First-principles data

HgZnTe2 (R3m), temperature: 300 / Boltzmann equation in PET-MAD, on a structure that the potential relaxed and DFT didn't / off-diagonal share of the lattice thermal conductivity at 300 K in an MLIP-based BTE calculation 2.95 % / relative contribution of four-phonon processes to the scattering of heat-carrying modes at 300 K, from the Boltzmann transport equation with a machine-learned potential 28.7 % / phonon mean free path at 50% cumulative lattice thermal conductivity at 300 K (BTE, machine-learning potential) 21.6 nm / BTE-calculated a-axis lattice thermal conductivity κL at T = 300 K using a machine learning potential (MLP) 2.35 W/mK / b-axis lattice thermal conductivity at 300 K (machine-learned interatomic potential, phonon BTE) 2.35 W/mK / lattice contribution to the c-axis thermal conductivity at 300 K from Boltzmann transport theory with a machine learning potential (MLP) 1.62 W/mK
ZnGaON (R3m), temperature: 300, grain: 20 / Boltzmann equation in PET-MAD, on a structure that the potential relaxed and DFT didn't / off-diagonal share of the lattice thermal conductivity at 300 K in an MLIP-based BTE calculation 1.00 % / relative contribution of four-phonon processes to the scattering of heat-carrying modes at 300 K, from the Boltzmann transport equation with a machine-learned potential 6.0 % / phonon mean free path at 50% cumulative lattice thermal conductivity at 300 K (BTE, machine-learning potential) 201.1 nm / BTE-calculated a-axis lattice thermal conductivity κL at T = 300 K using a machine learning potential (MLP) 65.25 W/mK / b-axis lattice thermal conductivity at 300 K (machine-learned interatomic potential, phonon BTE) 65.25 W/mK / lattice contribution to the c-axis thermal conductivity at 300 K from Boltzmann transport theory with a machine learning potential (MLP) 59.97 W/mK
ZnAs (Pbca), temperature: 300 / Boltzmann equation in PET-MAD, on a structure that the potential relaxed and DFT didn't / off-diagonal share of the lattice thermal conductivity at 300 K in an MLIP-based BTE calculation 5.95 % / relative contribution of four-phonon processes to the scattering of heat-carrying modes at 300 K, from the Boltzmann transport equation with a machine-learned potential 8.8 % / phonon mean free path at 50% cumulative lattice thermal conductivity at 300 K (BTE, machine-learning potential) 62.0 nm / BTE-calculated a-axis lattice thermal conductivity κL at T = 300 K using a machine learning potential (MLP) 2.90 W/mK / b-axis lattice thermal conductivity at 300 K (machine-learned interatomic potential, phonon BTE) 3.61 W/mK / lattice contribution to the c-axis thermal conductivity at 300 K from Boltzmann transport theory with a machine learning potential (MLP) 3.50 W/mK [experiment: thermal conductivity 2 W/(m K) (295 K, total conductivity measured at 2-400 K)]
CuO4Pd3 (C2), temperature: 300 / Boltzmann equation in PET-OMat, on a structure that the potential relaxed and DFT didn't / off-diagonal share of the lattice thermal conductivity at 300 K in an MLIP-based BTE calculation 1.31 % / relative contribution of four-phonon processes to the scattering of heat-carrying modes at 300 K, from the Boltzmann transport equation with a machine-learned potential 10.0 % / phonon mean free path at 50% cumulative lattice thermal conductivity at 300 K (BTE, machine-learning potential) 115.7 nm / BTE-calculated a-axis lattice thermal conductivity κL at T = 300 K using a machine learning potential (MLP) 33.33 W/mK / b-axis lattice thermal conductivity at 300 K (machine-learned interatomic potential, phonon BTE) 28.91 W/mK / lattice contribution to the c-axis thermal conductivity at 300 K from Boltzmann transport theory with a machine learning potential (MLP) 27.64 W/mK
CrF2 (P21/c), temperature: 300 / Boltzmann equation in PET-OMat, on a structure that the potential relaxed and DFT didn't / off-diagonal share of the lattice thermal conductivity at 300 K in an MLIP-based BTE calculation 5.03 % / relative contribution of four-phonon processes to the scattering of heat-carrying modes at 300 K, from the Boltzmann transport equation with a machine-learned potential 11.9 % / phonon mean free path at 50% cumulative lattice thermal conductivity at 300 K (BTE, machine-learning potential) 9.9 nm / BTE-calculated a-axis lattice thermal conductivity κL at T = 300 K using a machine learning potential (MLP) 4.93 W/mK / b-axis lattice thermal conductivity at 300 K (machine-learned interatomic potential, phonon BTE) 5.18 W/mK / lattice contribution to the c-axis thermal conductivity at 300 K from Boltzmann transport theory with a machine learning potential (MLP) 9.37 W/mK
Cu2CdO4 (I41/a), temperature: 300 / Boltzmann equation in PET-MAD, on a structure that the potential relaxed and DFT didn't / off-diagonal share of the lattice thermal conductivity at 300 K in an MLIP-based BTE calculation 4.53 % / relative contribution of four-phonon processes to the scattering of heat-carrying modes at 300 K, from the Boltzmann transport equation with a machine-learned potential 5.2 % / phonon mean free path at 50% cumulative lattice thermal conductivity at 300 K (BTE, machine-learning potential) 44.2 nm / BTE-calculated a-axis lattice thermal conductivity κL at T = 300 K using a machine learning potential (MLP) 8.08 W/mK / b-axis lattice thermal conductivity at 300 K (machine-learned interatomic potential, phonon BTE) 8.08 W/mK / lattice contribution to the c-axis thermal conductivity at 300 K from Boltzmann transport theory with a machine learning potential (MLP) 8.48 W/mK
TiO2 (I41/amd), temperature: 300 / Boltzmann equation in PET-MAD, on a structure that the potential relaxed and DFT didn't / off-diagonal share of the lattice thermal conductivity at 300 K in an MLIP-based BTE calculation 9.46 % / relative contribution of four-phonon processes to the scattering of heat-carrying modes at 300 K, from the Boltzmann transport equation with a machine-learned potential 14.6 % / phonon mean free path at 50% cumulative lattice thermal conductivity at 300 K (BTE, machine-learning potential) 5.5 nm / BTE-calculated a-axis lattice thermal conductivity κL at T = 300 K using a machine learning potential (MLP) 9.99 W/mK / b-axis lattice thermal conductivity at 300 K (machine-learned interatomic potential, phonon BTE) 9.99 W/mK / lattice contribution to the c-axis thermal conductivity at 300 K from Boltzmann transport theory with a machine learning potential (MLP) 4.79 W/mK [experiment: TiO2 (rutile, P42/mnm): thermal conductivity 12.6 W/(m K) (single crystal, along c, 313 K); TiO2 (tetragonal): thermal conductivity 8.4 W/(m K) (single crystal, in the basal plane, 298 K)]
Ge4Hf4O20PbSr3 (P2), temperature: 300 / Boltzmann equation in PET-MAD, on a structure that the potential relaxed and DFT didn't / off-diagonal share of the lattice thermal conductivity at 300 K in an MLIP-based BTE calculation 40.76 % / relative contribution of four-phonon processes to the scattering of heat-carrying modes at 300 K, from the Boltzmann transport equation with a machine-learned potential 9.6 % / phonon mean free path at 50% cumulative lattice thermal conductivity at 300 K (BTE, machine-learning potential) 2.6 nm / BTE-calculated a-axis lattice thermal conductivity κL at T = 300 K using a machine learning potential (MLP) 1.42 W/mK / b-axis lattice thermal conductivity at 300 K (machine-learned interatomic potential, phonon BTE) 1.03 W/mK / lattice contribution to the c-axis thermal conductivity at 300 K from Boltzmann transport theory with a machine learning potential (MLP) 1.33 W/mK
2H delafossite CuInO2, temperature: 300, grain: 50 / Boltzmann equation in PET-MAD, on a structure that the potential relaxed and DFT didn't / off-diagonal share of the lattice thermal conductivity at 300 K in an MLIP-based BTE calculation 0.91 % / relative contribution of four-phonon processes to the scattering of heat-carrying modes at 300 K, from the Boltzmann transport equation with a machine-learned potential 8.3 % / phonon mean free path at 50% cumulative lattice thermal conductivity at 300 K (BTE, machine-learning potential) 88.6 nm / BTE-calculated a-axis lattice thermal conductivity κL at T = 300 K using a machine learning potential (MLP) 15.39 W/mK / b-axis lattice thermal conductivity at 300 K (machine-learned interatomic potential, phonon BTE) 15.39 W/mK / lattice contribution to the c-axis thermal conductivity at 300 K from Boltzmann transport theory with a machine learning potential (MLP) 26.38 W/mK
AgHf2LaO12Sr2Zr2 (P1), temperature: 300 / Boltzmann equation in PET-MAD, on a structure that the potential relaxed and DFT didn't / off-diagonal share of the lattice thermal conductivity at 300 K in an MLIP-based BTE calculation 33.60 % / relative contribution of four-phonon processes to the scattering of heat-carrying modes at 300 K, from the Boltzmann transport equation with a machine-learned potential 8.4 % / phonon mean free path at 50% cumulative lattice thermal conductivity at 300 K (BTE, machine-learning potential) 3.4 nm / BTE-calculated a-axis lattice thermal conductivity κL at T = 300 K using a machine learning potential (MLP) 1.94 W/mK / b-axis lattice thermal conductivity at 300 K (machine-learned interatomic potential, phonon BTE) 1.92 W/mK / lattice contribution to the c-axis thermal conductivity at 300 K from Boltzmann transport theory with a machine learning potential (MLP) 1.96 W/mK
CaB2O4 (Pbcn), temperature: 300 / Boltzmann equation in PET-MAD, on a structure that the potential relaxed and DFT didn't / off-diagonal share of the lattice thermal conductivity at 300 K in an MLIP-based BTE calculation 10.50 % / relative contribution of four-phonon processes to the scattering of heat-carrying modes at 300 K, from the Boltzmann transport equation with a machine-learned potential 15.9 % / phonon mean free path at 50% cumulative lattice thermal conductivity at 300 K (BTE, machine-learning potential) 5.1 nm / BTE-calculated a-axis lattice thermal conductivity κL at T = 300 K using a machine learning potential (MLP) 2.66 W/mK / b-axis lattice thermal conductivity at 300 K (machine-learned interatomic potential, phonon BTE) 8.39 W/mK / lattice contribution to the c-axis thermal conductivity at 300 K from Boltzmann transport theory with a machine learning potential (MLP) 2.12 W/mK
BaBe2P2 (P-3m1), temperature: 300, grain: 50 / Boltzmann equation in PET-MAD, on a structure that the potential relaxed and DFT didn't / off-diagonal share of the lattice thermal conductivity at 300 K in an MLIP-based BTE calculation 1.08 % / relative contribution of four-phonon processes to the scattering of heat-carrying modes at 300 K, from the Boltzmann transport equation with a machine-learned potential 4.4 % / phonon mean free path at 50% cumulative lattice thermal conductivity at 300 K (BTE, machine-learning potential) 28.8 nm / BTE-calculated a-axis lattice thermal conductivity κL at T = 300 K using a machine learning potential (MLP) 11.36 W/mK / b-axis lattice thermal conductivity at 300 K (machine-learned interatomic potential, phonon BTE) 11.36 W/mK / lattice contribution to the c-axis thermal conductivity at 300 K from Boltzmann transport theory with a machine learning potential (MLP) 9.39 W/mK
CsF3Mn (Pm-3m), temperature: 300, grain: 50 / Boltzmann equation in PET-OMat, on a structure that the potential relaxed and DFT didn't / off-diagonal share of the lattice thermal conductivity at 300 K in an MLIP-based BTE calculation 9.52 % / relative contribution of four-phonon processes to the scattering of heat-carrying modes at 300 K, from the Boltzmann transport equation with a machine-learned potential 10.5 % / phonon mean free path at 50% cumulative lattice thermal conductivity at 300 K (BTE, machine-learning potential) 7.0 nm / BTE-calculated a-axis lattice thermal conductivity κL at T = 300 K using a machine learning potential (MLP) 2.53 W/mK / b-axis lattice thermal conductivity at 300 K (machine-learned interatomic potential, phonon BTE) 2.53 W/mK / lattice contribution to the c-axis thermal conductivity at 300 K from Boltzmann transport theory with a machine learning potential (MLP) 2.53 W/mK
chalcopyrite BeN2Si (I-42d), temperature: 300 / Boltzmann equation in PET-MAD, on a structure that the potential relaxed and DFT didn't / off-diagonal share of the lattice thermal conductivity at 300 K in an MLIP-based BTE calculation 0.46 % / relative contribution of four-phonon processes to the scattering of heat-carrying modes at 300 K, from the Boltzmann transport equation with a machine-learned potential 2.1 % / phonon mean free path at 50% cumulative lattice thermal conductivity at 300 K (BTE, machine-learning potential) 150.7 nm / BTE-calculated a-axis lattice thermal conductivity κL at T = 300 K using a machine learning potential (MLP) 149.47 W/mK / b-axis lattice thermal conductivity at 300 K (machine-learned interatomic potential, phonon BTE) 149.47 W/mK / lattice contribution to the c-axis thermal conductivity at 300 K from Boltzmann transport theory with a machine learning potential (MLP) 166.51 W/mK
KO2V (R-3m), temperature: 300 / Boltzmann equation in PET-OMat, on a structure that the potential relaxed and DFT didn't / off-diagonal share of the lattice thermal conductivity at 300 K in an MLIP-based BTE calculation 5.17 % / relative contribution of four-phonon processes to the scattering of heat-carrying modes at 300 K, from the Boltzmann transport equation with a machine-learned potential 7.8 % / phonon mean free path at 50% cumulative lattice thermal conductivity at 300 K (BTE, machine-learning potential) 6.2 nm / BTE-calculated a-axis lattice thermal conductivity κL at T = 300 K using a machine learning potential (MLP) 6.66 W/mK / b-axis lattice thermal conductivity at 300 K (machine-learned interatomic potential, phonon BTE) 6.66 W/mK / lattice contribution to the c-axis thermal conductivity at 300 K from Boltzmann transport theory with a machine learning potential (MLP) 5.13 W/mK
Gd2O2Te (I4/mmm), temperature: 300 / Boltzmann equation in PET-OMat, on a structure that the potential relaxed and DFT didn't / off-diagonal share of the lattice thermal conductivity at 300 K in an MLIP-based BTE calculation 1.43 % / relative contribution of four-phonon processes to the scattering of heat-carrying modes at 300 K, from the Boltzmann transport equation with a machine-learned potential 11.5 % / phonon mean free path at 50% cumulative lattice thermal conductivity at 300 K (BTE, machine-learning potential) 20.1 nm / BTE-calculated a-axis lattice thermal conductivity κL at T = 300 K using a machine learning potential (MLP) 11.62 W/mK / b-axis lattice thermal conductivity at 300 K (machine-learned interatomic potential, phonon BTE) 11.62 W/mK / lattice contribution to the c-axis thermal conductivity at 300 K from Boltzmann transport theory with a machine learning potential (MLP) 3.80 W/mK